- MgHg₁₂Cd₁₁O₂₄ in C2/m, monoclinic: r2SCANh calculated band gap 1.88 eV
- CdAlSbSe in R3m, rhombohedral: G0W0 with spin-orbit coupling calculated band gap 1.38 eV
- Ag₁₆Cu₈P₇NS₃₂ in I4̄, tetragonal: r2SCANh calculated band gap 1.50 eV
- LaCO in C2/m, monoclinic: DD-r2SCANH with spin-orbit coupling calculated band gap 5.17 eV
- LuCuS2 in Pnma: HSE06 calculated band gap 2.71 eV
- PtB26N27 in P1: HSE06 calculated band gap 1.87 eV
- Bi2O2Se in I4/mmm: HSEsol calculated band gap 1.15 eV
- orthorhombic gadolinium orthoaluminate: HSE06 calculated band gap 6.92 eV [expt.: optical gap = 7.08 eV (host exciton energy)]